DFT results

cubic TaW₂Pt in Fm3̄m
functional: DFT-PBEsol
electronic density of states near the Fermi level (within about 0.2 eV): 1.237 states/eV per atom
mean Fermi speed: 2.571 10⁵ m/s

rhombohedral BaSrRhSn in R3m
functional: DFT-PBEsol
heat of formation: -0.45 eV atom⁻¹

trigonal CsPbInCl₆ in P312, biaxially strained by +1.5% in the (0001) plane, cell otherwise fixed
functional: DSH
calculated bandgap energy: 6.47 eV

orthorhombic Mg₂Cd₂ZnTe₅ in Imm2
functional: DFT-r2SCAN
average electron effective mass: 0.14 m₀

monoclinic IrSbTe in P2₁/c
functional: TM
electronic density of states near the Fermi level (within about 0.4 eV): 0.077 states/eV per atom

trigonal LaPtSbO₆ in P312
functional: DFT-r2SCAN
heat of formation: -2.02 eV atom⁻¹

orthorhombic disilver trioxide in Fdd2, (100) in-plane biaxial strain of +2%
functional: DFT-r2SCAN
V/N: 12.8 A^3/atom
expt.: unstrained Ag2O3 (Fdd2): volume 12.36 Å³/atom (diffraction)

orthorhombic SnSSe in Ima2
functional: rVV10
heat of formation: -0.28 eV atom⁻¹

tetragonal Ru₅CoNi₂ in I4/mmm, at p = 8 GPa
functional: OFR2
electronic density of states near the Fermi level (within about 0.2 eV): 1.067 states/eV per atom
spin polarization P close to the Fermi level: 1.27 %
maximum local spin moment: 1.260 μB

tetragonal VPt₃Zn₂ in P4/mmm
functional: PBEsol+DMFT
largest screened d-shell local moment in the paramagnetic phase: 0.429 μB
max. d-shell μ_inst: 1.964 μB
quasiparticle mass renormalization: 1.261

Ag3AuCd2O8 in P-1
functional: DFT-r2SCAN
average electron effective mass: 2.84 m₀

AsGaO3 in P4mm
functional: rev-vdW-DF2
lowest zone-centre optic mode frequency (negative when imaginary): -206.5 cm^-1